- MoS3 (space group P63): DFT (r2SCAN) (remark: without LO-TO splitting) maximum zone-center phonon frequency (no LO-TO splitting) 490 1/cm
- MoP (space group P-6m2), +1.6% uniaxial strain along [1-100]: DFT (PBEsol) (remark: without LO-TO splitting) maximum zone-center phonon frequency (no LO-TO splitting) 409 1/cm [experimental value: unstrained MoP (P-6m2): highest zone-centre phonon 409 cm⁻¹ (single crystal, Raman at room temperature)]
- Ra2TlTaO6 (space group Fm-3m): DFT (PBEsol) (remark: without LO-TO splitting) maximum zone-center phonon frequency (no LO-TO splitting) 769 1/cm
- HfCuPtPd (space group Pmmm): SevenNet-l3i5 (machine-learned potential) (remark: without LO-TO splitting) maximum zone-center phonon frequency (no LO-TO splitting) 196 1/cm
- HfZr2S2Se4 (space group P3m1, No. 156), +1.5% biaxial strain in the (0001) plane, other dimensions held: r2SCAN+D3(BJ) (remark: without LO-TO splitting) maximum zone-center phonon frequency (no LO-TO splitting) 312 1/cm
- VRuAs (space group F-43m): DFT (PBEsol) (remark: without LO-TO splitting) maximum zone-center phonon frequency (no LO-TO splitting) 264 1/cm
- FeAu3 (space group I4/mmm): SevenNet-l3i5 (machine-learned potential) (remark: without LO-TO splitting) maximum zone-center phonon frequency (no LO-TO splitting) 196 1/cm
- Zn4SeS2Te (space group Cm, No. 8), +2.4% uniaxial strain along [100]: PET-OMat-S (machine-learned potential) (remark: without LO-TO splitting) maximum zone-center phonon frequency (no LO-TO splitting) 271 1/cm
- LuTaN2 (space group P6_3/mmc, No. 194): PET-MAD-S 1.6 (machine-learned potential) (remark: without LO-TO splitting) maximum zone-center phonon frequency (no LO-TO splitting) 675 1/cm
- YWO4 (space group Cmmm, No. 65), -1% biaxial strain in the (001) plane: DFT (r2SCAN) (remark: without LO-TO splitting) maximum zone-center phonon frequency (no LO-TO splitting) 834 1/cm
- Cd2SeTe (space group I-42d, No. 122): DFT (r2SCAN) (remark: without LO-TO splitting) maximum zone-center phonon frequency (no LO-TO splitting) 178 1/cm
- SrPt2Al (space group R-3m): PET-MAD-S 1.6 (machine-learned potential) (remark: without LO-TO splitting) maximum zone-center phonon frequency (no LO-TO splitting) 325 1/cm
- SrCa2Ga (space group P4mm, No. 99): PET-OMAD-S (machine-learned potential) (remark: without LO-TO splitting) maximum zone-center phonon frequency (no LO-TO splitting) 155 1/cm
- Pt2Si (space group I4/mmm): DFT (r2SCAN) (remark: without LO-TO splitting) maximum zone-center phonon frequency (no LO-TO splitting) 327 1/cm
- dizirconium silicide (space group I4/mcm, No. 140), -0.8% biaxial strain in the (001) plane: DFT (r2SCAN) (remark: without LO-TO splitting) maximum zone-center phonon frequency (no LO-TO splitting) 347 1/cm
- Sr2Ca2Cd2P2BiSb (space group Cm, No. 8): PET-OMAD-S (machine-learned potential) (remark: without LO-TO splitting) maximum zone-center phonon frequency (no LO-TO splitting) 261 1/cm
- FeIrRhGe (space group F-43m): SevenNet-0 (machine-learned potential) (remark: without LO-TO splitting) maximum zone-center phonon frequency (no LO-TO splitting) 204 1/cm
- YTaAl (space group P4/nmm, No. 129): MACE-MPA-0 (machine-learned potential) (remark: without LO-TO splitting) maximum zone-center phonon frequency (no LO-TO splitting) 217 1/cm
- MgCd2HgTe4 (space group Pm, No. 6), at 2 GPa: PBE0 (remark: without LO-TO splitting) maximum zone-center phonon frequency (no LO-TO splitting) 267 1/cm
- TiPt2S3Se3 (space group Cm, No. 8): r2SCAN+D3(BJ) (remark: without LO-TO splitting) maximum zone-center phonon frequency (no LO-TO splitting) 398 1/cm
- MgAs2 (space group I4_122, No. 98), at 2 GPa: DFT (PBEsol) (remark: without LO-TO splitting) maximum zone-center phonon frequency (no LO-TO splitting) 323 1/cm
- BeZn2S3 (space group R3m, No. 160): DFT (PBEsol) (remark: without LO-TO splitting) maximum zone-center phonon frequency (no LO-TO splitting) 585 1/cm
- YAuSi (space group P6_3mc, No. 186): DFT (r2SCAN) (remark: without LO-TO splitting) maximum zone-center phonon frequency (no LO-TO splitting) 322 1/cm
- NaSnAs (space group P3m1): DFT (LDA) (remark: without LO-TO splitting) maximum zone-center phonon frequency (no LO-TO splitting) 223 1/cm
- MgPd5Al4 (space group P4/mmm, No. 123): DFT (PBEsol) (remark: without LO-TO splitting) maximum zone-center phonon frequency (no LO-TO splitting) 321 1/cm
- CaBeSi2N4 (space group I-4, No. 82): r2SCAN+D4 (remark: without LO-TO splitting) maximum zone-center phonon frequency (no LO-TO splitting) 900 1/cm
- BaCaAgAu2 (space group I-4m2, No. 119): PET-OMAD-S (machine-learned potential) (remark: without LO-TO splitting) maximum zone-center phonon frequency (no LO-TO splitting) 189 1/cm
- CrS2 (space group Pa-3): SevenNet-l3i5 (machine-learned potential) (remark: without LO-TO splitting) maximum zone-center phonon frequency (no LO-TO splitting) 303 1/cm
- YPb2 (space group Cmcm, No. 63), +1.5% biaxial strain in the (100) plane, other dimensions held: DFT (r2SCAN) (remark: without LO-TO splitting) maximum zone-center phonon frequency (no LO-TO splitting) 143 1/cm
- ZnS (space group R3m), +4.5% biaxial strain in the (0001) plane: PET-OMAD-S (machine-learned potential) (remark: without LO-TO splitting) maximum zone-center phonon frequency (no LO-TO splitting) 323 1/cm [experimental value: unstrained ZnS (F-43m): highest zone-centre phonon 276.9 cm⁻¹ (inelastic neutron scattering at room temperature)]
- CaCu2As2 (space group P-3m1), on the lattice of CaMn2As2: PET-OMat-S (machine-learned potential) (remark: without LO-TO splitting) maximum zone-center phonon frequency (no LO-TO splitting) 206 1/cm
- Al2PSb (space group R3m, No. 160), at 2 GPa: DFT (r2SCAN) (remark: without LO-TO splitting) maximum zone-center phonon frequency (no LO-TO splitting) 433 1/cm